{"compound": "Os", "space_group": "P63/mmc, no. 194", "method": "vdW-DF-cx", "elastic constant C33 [GPa]": 880, "elastic constant C44 [GPa]": 270, "elastic constant C66 [GPa]": 272, "measured": "C33 819.9 GPa (single crystal, 300 K), C44 270 GPa (single crystal), C66 268 GPa (single crystal)"}
{"compound": "gamma-Ge3N4", "space_group": "Fd-3m, no. 227", "method": "LDA", "elastic constant C33 [GPa]": 403, "elastic constant C44 [GPa]": 235, "elastic constant C66 [GPa]": 235}
{"compound": "L12-ordered CoPt3", "method": "HSE06", "elastic constant C33 [GPa]": 307, "elastic constant C44 [GPa]": 117, "elastic constant C66 [GPa]": 117, "measured": "C44 102 GPa (L12 ordered (Cu3Au type), single crystal, 300 K, inelastic neutron scattering)"}
{"compound": "rock salt AgBr", "space_group": "Fm-3m, no. 225", "method": "rev-vdW-DF2", "elastic constant C33 [GPa]": 69.8, "elastic constant C44 [GPa]": 6.7, "elastic constant C66 [GPa]": 6.7, "measured": "C44 7.2 GPa (bromyrite, single crystal, 299 K)"}
{"compound": "wurtzite AlN", "space_group": "P63mc, no. 186", "method": "PBE+D3", "elastic constant C33 [GPa]": 357, "elastic constant C44 [GPa]": 113, "elastic constant C66 [GPa]": 123, "measured": "C33 395 GPa (wurtzite), C44 125 GPa, C66 131 GPa (single crystal, ultrasonic pulse-echo)"}
{"compound": "szomolnokite (FeSO4·H2O)", "method": "vdW-DF2", "elastic constant C33 [GPa]": 63.0, "elastic constant C44 [GPa]": 21.7, "elastic constant C66 [GPa]": 28.8}
{"compound": "portlandite (Ca(OH)2)", "method": "revPBE+D3", "elastic constant C33 [GPa]": 56.0, "elastic constant C44 [GPa]": 16.7, "elastic constant C66 [GPa]": 36.2, "measured": "C33 32.6 GPa (portlandite), C44 12 GPa (single crystal, Brillouin scattering), C66 31.55 GPa (portlandite)"}
{"compound": "1T-TiSe2", "method": "PBE0", "elastic constant C33 [GPa]": 4.1, "elastic constant C44 [GPa]": 2.2, "elastic constant C66 [GPa]": 46.1, "measured": "C33 39 GPa (trigonal, single crystal, inelastic neutron scattering), C44 14.3 GPa, C66 39 GPa (trigonal, single crystal, inelastic neutron scattering)"}
{"compound": "Fe4 P12 Pr1", "space_group": "Im-3, no. 204", "method": "optB88-vdW", "elastic constant C33 [GPa]": 312, "elastic constant C44 [GPa]": 111, "elastic constant C66 [GPa]": 111}
{"compound": "rock-salt YbS", "space_group": "Fm-3m", "method": "rev-vdW-DF2", "elastic constant C33 [GPa]": 186, "elastic constant C44 [GPa]": 39.0, "elastic constant C66 [GPa]": 39.0}
{"compound": "sillenite-type Bi12SiO20", "method": "vdW-DF2", "elastic constant C33 [GPa]": 101, "elastic constant C44 [GPa]": 19.3, "elastic constant C66 [GPa]": 19.3, "measured": "C44 25 GPa (cubic, single crystal)"}
{"compound": "Au1 In2", "space_group": "Fm-3m, no. 225", "method": "HSEsol", "elastic constant C33 [GPa]": 104, "elastic constant C44 [GPa]": 29.2, "elastic constant C66 [GPa]": 29.2}